formula & symmetry & system & expt. & functional & remark & result \\
\hline
ZrSi5C6 & R3 & neutral vacant silicon site (VSi) (site 3 of 3), 24 atoms per supercell & - & LDA & doubtful: the moment doesn't fit the electron count, so bands are partly filled on this k-mesh & calculated largest spacing between adjacent energy levels near the Fermi level 0.206 eV; calculated occupied-unoccupied gap 0.000 eV \\
Pt2Ni6GeSi7 & Pm & - & - & PBE & - & a-axis length 5.321 angstrom; b lattice parameter 3.432 angstrom; unit cell dimension c 11.59 angstrom; lattice parameter β (conventional cell) 90.28 deg \\
B-Ta2O5 & - & neutral vacant tantalum site (VTa), 28 atoms per supercell & undoped Ta2O5 (phase not stated): band gap = 4.0 eV (approximate) & r2SCAN & - & calculated largest spacing between adjacent energy levels near the Fermi level 1.629 eV; calculated occupied-unoccupied gap 1.629 eV \\
Ge5Si2C & P3m1 & neutral Ge-on-C antisite, under -0.5% of biaxial strain in the (0001) plane (on the ordered crystal's own axes), 32-atom cell, from the pure elements & - & LDA & - & defect formation energy -2.28 eV \\
intermetallic Ag4Al(10-11) surface & R-3m & 7.5 Å thin film & - & PBEsol & - & surface energy γ 1.05 J/m2 \\
cobalt silver arsenide (CoAgAs2) & P-3m1 & (11-20) slab, 3.8 Å thin film & - & PBE & - & density of states within about 0.2 eV of the Fermi energy 0.775 states/eV per atom \\
niobium sulfide (NbS2) & P-3m1 & isolated sheet, 2-layer & - & PBE+D3(BJ) & - & density of states within about 0.2 eV of the Fermi energy 0.571 states/eV per atom \\
beta-PbO & Pbcm & - & volume = 19.22 Å³/atom (diffraction) & MACE-MPA-0+D3(BJ) (machine-learned potential) & - & mean atomic volume 19.4 A^3/atom \\
intermetallic Li2Pt(11-20) surface & P6/mmm & 6.3 Å thin film & - & r2SCAN & doubtful: it includes the strain energy of another functional's geometry & surface energy γ 1.03 J/m2 \\
ordered Zr0.5Hf0.5Se2 & I-4m2 & - & - & PBEsol & - & enthalpy of formation -1.18 eV per atom \\
ScS & - & (110) film, about 9 Å thick & - & PBEsol & - & E_vac − E_F 3.11 eV \\
ordered Sc0.75In0.25N & I4/mmm & neutral vacant indium site (VIn), 32 atoms per supercell, pure elements as reference & - & PBE & - & defect formation energy 4.12 eV \\
Janus SnSSe & P3m1 & isolated sheet, 1L & SnSSe (alloy, P-3m1): band gap = 1.59 eV (nanostructure, diffuse reflectance) & r2SCAN+D3(BJ) & - & calculated energy band gap 1.22 eV \\
ScGeBiTe4 & R3m & isolated sheet, 2-layer & - & rev-vdW-DF2 & doubtful & E_vac − E_F 3.74 eV \\
alpha-ZrSi(001) surface & Pnma & 5.3 Å thin film & - & r2SCAN+rVV10 & doubtful: it includes the strain energy of another functional's geometry & surface energy γ 2.58 J/m2 \\
Sb2STe2 & R3m & - & - & HSE06@PBE & - & calculated energy band gap 0.64 eV \\